HfNb₂Au₉ (P-3m1), lattice parameters set to Nb₂VAu₉ values
functional: DFT-PBEsol
remark: doubtful: two programs disagree under PBEsol
density of states within about 0.4 eV of the Fermi level: 1.369 states/eV per atom

MgZnSn (P6₃mc)
functional: DFT-r2SCAN
density of states within about 0.2 eV of the Fermi level: 0.218 states/eV per atom
Drude plasma energy (mean over directions): 4.203 eV
Drude plasma energy (in the basal plane): 4.222 eV
Drude plasma energy (along c): 4.164 eV
resistivity times mean free path, ρλ (mean over directions): 22.05 10⁻¹⁶ Ω m²
resistivity times mean free path, ρλ (in the basal plane): 21.54 10⁻¹⁶ Ω m²

WTiSi₂ (Imm2)
functional: HISS
computed band gap: 0.0 eV

Cd₂ScIn₃O₈ (R-3m)
functional: DFT-PBEsol
volume: 14 Å³/atom

Au₂In₃Ag (R3m)
functional: DFT-r2SCAN
resistivity at 300 K: 9 μΩ cm

Ta₂MoAsP₂ (Amm2)
functional: PET-MAD-S 1.6 (machine-learned potential)
lowest optical phonon at the zone centre (negative if imaginary): 134.6 cm⁻¹

zinc-blende AlAs (F-43m), +0.5% biaxial strain in the (111) plane
functional: DFT-r2SCAN
computed band gap: 1.8 eV
measured: unstrained AlAs (zinc blende, F-43m): band gap = 2.15 eV (300 K, indirect)

Ba₂SnMnO₆ (Fm-3m)
functional: PET-OMat-S (machine-learned potential)
remark: not the ground state; without LO-TO splitting
highest zone-center phonon: 627 cm-1

In₄Al₂N₅Sb (P3m1)
functional: PET-MAD-S 1.6 (machine-learned potential)
lowest optical phonon at the zone centre (negative if imaginary): 33.36 cm⁻¹

cadmium oxide (CdO) (Fm-3m)
functional: optB88-vdW
volume: 13 Å³/atom
measured: volume = 12.94 Å³/atom (diffraction)

lonsdaleite silicon, biaxial ε∥ = -1.5%, (0001) plane
functional: SCC-DFTB (tight binding)
computed smallest direct gap: 1.352 eV
measured: unstrained Si (diamond, Fd-3m): smallest direct gap = 3.4 eV (approximate)

Na₃LuCl₆ (R3)
functional: DFT-PBEsol
elastic constant C13: 16.38 GPa
elastic constant C33: 31.64 GPa
elastic constant C44: 10.36 GPa
Poisson's ratio (Hill average): 0.323
longitudinal speed of sound in a polycrystal: 3.409 km/s
transverse speed of sound in a polycrystal: 1.744 km/s

PdNi₂ZnCd₂ (I4mm)
functional: r2SCAN+rVV10
volume: 14 Å³/atom

Hf₂IrPd (Fm-3m), lattice parameters set to Hf₂MnPd values
functional: DFT-PBEsol
density of states within about 0.2 eV of the Fermi level: 0.734 states/eV per atom
mean Fermi velocity: 5.219 10⁵ m/s

iron monoboride (FeB) (Cmcm), biaxial ε∥ = +2.4%, (001) plane
functional: DFT-PBEsol
density of states within about 0.2 eV of the Fermi level: 0.768 states/eV per atom
mean Fermi velocity: 2.794 10⁵ m/s
spin polarisation near the Fermi level: -43.81 %
largest spin moment on one atom: 1.368 μB
energy relative to the unstrained cell: 9.368 meV/atom
mean in-plane stress, positive in tension: 8.292 GPa
measured: unstrained FeB (Pnma): ordered moment = 1.1 μB (for Fe, 4 K, magnetisation)

bismuth oxyselenide (Bi₂O₂Se) (I4/mmm)
functional: DFT-r2SCAN
bulk modulus: 87 GPa

Ti₃Mo₅ (Fmmm)
functional: PET-MAD-S 1.6 (machine-learned potential)
remark: without LO-TO splitting
highest zone-center phonon: 301 cm-1

TaTi2Mo5 (I4/mmm)
functional: DFT-HSE06
volume: 16 Å³/atom

Ba₂As (Fm-3m)
functional: DFT-HSE06
density of states within about 0.2 eV of the Fermi level: 0.455 states/eV per atom
mean Fermi velocity: 5.406 10⁵ m/s

RbKSb2S4 (C2)
functional: PBEsol+D3(BJ)+SOC
computed band gap: 1.6 eV

Cd₂Al₂Se₅ (P-3m1)
functional: SevenNet-l3i5+D3(BJ) (machine-learned potential)
volume: 24 Å³/atom

TaV₂ Laves phase (Fd-3m), biaxial ε∥ = +0.8%, (111) plane
functional: PET-MAD-S 1.6 (machine-learned potential)
energy relative to the unstrained cell: 1.558 meV/atom
mean in-plane stress, positive in tension: 2.077 GPa

Ag2SI4 (I4/m)
functional: EV93
remark: doubtful
hole mass (harmonic mean over directions): 1.157 m_e

CuAgGa₂Br₈ (C2), at 1.5 GPa
functional: DFT-r2SCAN
volume: 28 Å³/atom

Fe2P-type Pd₂Ge, biaxial ε∥ = -3%, (0001) plane
functional: HSE12s
density of states within about 0.2 eV of the Fermi level: 0.170 states/eV per atom
energy relative to the unstrained cell: 14.35 meV/atom
mean in-plane stress, positive in tension: -4.980 GPa

Rb₂Ag₂ThO₄ (C2/m)
functional: DFT-r2SCAN
hole mass (harmonic mean over directions): 1.846 m_e

Mg₂Nb₂O₇ (C2/m)
functional: r2SCAN+rVV10
hole mass (harmonic mean over directions): 1.498 m_e

TeOBr₂I₂ (C2/m), lattice parameters set to WOBr₂I₂ values
functional: rVV10
lowest optical phonon at the zone centre (negative if imaginary): -77.04 cm⁻¹

ZrCo₂P₂ (P-3m1), uniaxial strain ε = +3% along [11-20]
functional: DFT-PBEsol
density of states within about 0.2 eV of the Fermi level: 0.824 states/eV per atom
energy relative to the unstrained cell: 7.429 meV/atom
uniaxial stress, positive in tension: 5.960 GPa

NaLi₂Sb (Amm2)
functional: SevenNet-0 (machine-learned potential)
formation energy: -0.5 eV/atom

Ag₂ZnPbS₄ (I-4), biaxial ε∥ = -0.5%, (001) plane
functional: DFT-r2SCAN
strain normal to the (001) plane: 0.758 %

calcium telluride (CaTe) (P6₃/mmc), uniaxial strain ε = +0.5% along [1-100]
functional: DFT-PBEsol
lowest optical phonon at the zone centre (negative if imaginary): 84.43 cm⁻¹
mean lattice thermal conductivity at 300 K: 4.979 W/(m K)
lattice thermal conductivity across the c axis at 300 K: 4.629 W/(m K)
lattice thermal conductivity along the c axis at 300 K: 5.679 W/(m K)
mean lattice thermal conductivity at 300 K with a single isotope of each element: 5.124 W/(m K)